{"formula": "PdAg2", "sg": "C2/m", "xc": "phonons alone in r2SCAN, at 300 K", "mean free path of electrons at 300 K in r2SCAN, with any correction for spin-orbit coupling [nm]": 56.1, "phonon-limited resistivity at 300 K in r2SCAN, with any correction for spin-orbit coupling [μΩ cm]": 2.03}
{"formula": "Na2Ni7O14", "sg": "P-1, triclinic", "case": "temperature: 300", "xc": "Boltzmann equation in PET-OMat, on a structure that the potential relaxed and DFT didn't", "mean width of the phonons, as a share of their frequency, at 300 K by the Boltzmann equation in a learned potential [%]": 4.49, "share of the heat-carrying phonons' scattering that is by four-phonon collisions at 300 K by the Boltzmann equation in a learned potential [%]": 4.1, "free path beyond which half of the heat is carried at 300 K by the Boltzmann equation in a learned potential [nm]": 8.9}
{"formula": "Ti2V4O9", "sg": "P-3c1, trigonal", "xc": "r2SCAN+U", "remark": "without LO-TO splitting", "top optical phonon [cm-1]": 667}
{"formula": "CaLaGa3OS6", "sg": "P21, monoclinic", "xc": "r2SCAN+rVV10", "shear modulus [GPa]": 32, "Young's modulus [GPa]": 82}
{"formula": "C40 vanadium disilicide", "xc": "r²SCAN", "theoretical band gap [eV]": 0.0, "expt.": "band gap 0 eV (a metal, no gap)"}
{"formula": "RbSnTe2", "sg": "I4/mcm, tetragonal", "xc": "r2SCAN+rVV10", "volume [Å³/atom]": 36}
{"formula": "LaTa3O9", "sg": "Pnma, orthorhombic", "xc": "HSE", "free path beyond which half of the heat is carried at 300 K by the Boltzmann equation in HSE06 [nm]": 11.0, "share of the heat-carrying phonons' scattering that is by four-phonon collisions at 300 K by the Boltzmann equation in HSE06 [%]": 6.6}
{"formula": "La3YO6", "sg": "R-3, rhombohedral", "xc": "PBE0", "static permittivity": 15}
{"formula": "lithium thiophosphate", "sg": "I-42m, tetragonal", "xc": "Boltzmann equation in r2SCAN", "share of the lattice thermal conductivity that is tunnelling between modes at 300 K by the Boltzmann equation in r2SCAN [%]": 3.59, "ratio of the best direction's lattice thermal conductivity to the worst's at 300 K by the Boltzmann equation in r2SCAN": 1.09, "lattice thermal conductivity in its worst direction at 300 K by the Boltzmann equation in r2SCAN [W/(m K)]": 5.50, "mean width of the phonons, as a share of their frequency, at 300 K by the Boltzmann equation in r2SCAN [%]": 2.00, "mean lattice thermal conductivity in r2SCAN at 300 K [W/(m K)]": 5.8}
{"formula": "stannite Cu2CdSiTe4", "xc": "r2SCAN's bands fitted to HSE06's (with spin-orbit coupling)", "band gap of the bands used, in HSE06 with spin-orbit coupling [eV]": 1.09}
{"formula": "Nb8Ru", "sg": "Fmmm, orthorhombic", "case": "(131) facet", "xc": "r2SCAN+rVV10", "work function [eV]": 4.1}
{"formula": "Zr3Re2Ga", "sg": "P-3m1, trigonal", "xc": "r²SCAN", "volume [Å³/atom]": 18}
{"formula": "chalcopyrite ZnSnP2", "sg": "I-42d", "case": "(001) surface", "xc": "r2SCAN+rVV10", "surface energy [J/m2]": 1.0}
{"formula": "SrBiO3", "sg": "P21/c", "xc": "HSE", "energy of formation [eV/atom]": -1.8}
{"formula": "Hg2GeSe4", "sg": "I-4, tetragonal", "xc": "r²SCAN", "net moment [μB/atom]": 0.0}
{"formula": "layered hexagonal MgMoN2", "xc": "rev-vdW-DF2", "volume [Å³/atom]": 10, "expt.": "volume 9.68 Å³/atom (298 K, diffraction)"}
{"formula": "Ca2Co4Ge3P", "sg": "P4mm, tetragonal", "xc": "r2SCAN+rVV10", "energy of formation [eV/atom]": -0.5}
{"formula": "Y5Si3H", "sg": "P63/mcm, hexagonal", "xc": "r²SCAN", "net moment [μB/atom]": 0.0}
{"formula": "samarium aluminate perovskite", "case": "(100) facet", "xc": "r²SCAN", "surface energy [J/m2]": 1.7}
{"formula": "K3Se5", "sg": "P1, triclinic", "xc": "r²SCAN", "net moment [μB/atom]": 0.0}
{"formula": "CaBi2Te4", "sg": "R-3m, rhombohedral", "xc": "r²SCAN", "electronic permittivity by r2SCAN": 13.91}
{"formula": "Co2B", "sg": "I4/mcm", "case": "(211) surface", "xc": "r²SCAN", "work function [eV]": 5.0}
{"formula": "CaSnF6", "sg": "Fm-3m, cubic", "xc": "r²SCAN", "energy of formation [eV/atom]": -3.3}
{"formula": "Mn3Cu5", "sg": "Cmmm", "xc": "r²SCAN", "density [g/cm³]": 7.96, "energy above competing phases [meV/atom]": 36, "cohesive energy [eV/atom]": 3.68, "states at Fermi level [per eV per atom]": 0.42}